DFT results

formula  symmetry  system  functional  remark  result  expt.
B2 NiAl  -  -1.6% equibiaxial strain in (110)  DFT-PBEsol  -  average DOS within approximately ±0.2 eV of the Fermi level 0.402 states/eV per atom; average Fermi velocity 7.460 10⁵ m/s; elastic strain energy 6.809 meV/atom; mean in-plane stress σ$_{∥}$ (positive = tensile) -5.913 GPa  -
In$_{3}$GaSe$_{3}$S  P3m1, trigonal  +1% equibiaxial strain in (0001)  r²SCAN+D3(BJ)  -  elastic strain energy 1.590 meV/atom; mean in-plane stress σ$_{∥}$ (positive = tensile) 0.914 GPa  -
YScGaN$_{3}$  Imm2, orthorhombic  -  DFT (r2SCAN)  -  theoretical smallest direct gap 2.074 eV  -
WO$_{3}$  Cmcm, orthorhombic  uniaxially strained by +2.4% along [001]  MACE-MPA-0 (machine-learned potential)  -  volume 15 Å³/atom  unstrained WO3 (P21/c): volume = 13.24 Å³/atom (diffraction)
In$_{4}$GaAlAs$_{6}$  P3m1, trigonal  +0.8% equibiaxial strain in (0001)  SCAN  -  theoretical smallest direct gap 0.194 eV  -
SnSi$_{2}$Ge$_{3}$  C222, orthorhombic  -  DFT-PBE  doubtful: it includes the strain energy of another functional's geometry  E$_{form}$ 0.1 eV atom⁻¹  -
Nb$_{2}$Mo$_{2}$CN$_{3}$  P2/m, monoclinic  +2% [010] uniaxial strain, lateral dimensions fixed  DFT-PBE  -  average DOS within approximately ±0.2 eV of the Fermi level 0.281 states/eV per atom; elastic strain energy 7.302 meV/atom; axial stress under uniaxial loading (tensile positive) 11.27 GPa  -
ScIn3N4  Cm  -  DFT (r2SCAN)  -  hole effective mass (harmonic mean over directions) 0.375 m_0  -
LiInO$_{2}$  I4$_{1}$/amd, tetragonal  -3.6% equibiaxial strain in (001)  DFT-PBEsol  -  elastic strain energy 20.57 meV/atom; mean in-plane stress σ$_{∥}$ (positive = tensile) -7.964 GPa  -
SnSiO$_{4}$  I$\bar{4}$, tetragonal  +1% equibiaxial strain in (110)  WC  -  theoretical band gap 3.3 eV  -
fcc Al  -  uniaxially strained by +1% along [111]  DFT-PBE  -  volume 17 Å³/atom  unstrained Al (Fm-3m): volume = 16.60 Å³/atom (diffraction)
WMoTeSe3  P1  -1% uniaxial strain along [001]  rVV10  doubtful: it relaxed to a cell whose proportions differ from the given one's by over 8%  hole effective mass (harmonic mean over directions) 1.116 m_0; elastic strain energy 1.023 meV/atom; axial stress under uniaxial loading (tensile positive) -1.458 GPa  -
TiReS$_{2}$Se$_{2}$  P$\bar{6}$m2, hexagonal  -  PBE+D3(BJ)  -  average DOS within approximately ±0.2 eV of the Fermi level 0.566 states/eV per atom  -
Sr$_{2}$Ga$_{3}$Al$_{5}$  P2, monoclinic  -  PET-OMat-S (machine-learned potential)  -  bulk modulus 52 GPa  -
Ge$_{4}$AlInN$_{2}$  P$\bar{6}$m2, hexagonal  -  PET-OMAD-S (machine-learned potential)  -  volume 17 Å³/atom  -
TaNbS4  P-3m1  +2.4% uniaxial strain along [1-100]  PBE+D3(BJ)  -  average transverse strain -0.414 %  -